Calculations on VTa₂C₃ [#139] with r2SCAN yield an atomic volume of 11 Å3/atom.
With PBE, we obtain for Ti2CN [R-3m] (+3% uniaxial strain along [1-100]) an atomic volume of 10 Å3/atom.
With PBE, we obtain for InCu [#166] an atomic volume of 19 Å3/atom.
With LDA, we obtain for Cd₂AsI [#160] an atomic volume of 31 Å3/atom.
With PET-OMat-S (machine-learned potential), we obtain for TaGaO₄ [#36] an atomic volume of 13 Å3/atom.
With PBEsol, we obtain for PtGeSSe [#99] an atomic volume of 18 Å3/atom.
Calculations on IrTiO₄ [#14] with PBEsol yield an atomic volume of 11 Å3/atom.
Calculations on cubic WO₃ (biaxially strained by +2% in the (001) plane) with PBE yield an atomic volume of 15 Å3/atom. In experiments on unstrained WO3 (P21/c), the volume is 13.24 Å³/atom (diffraction).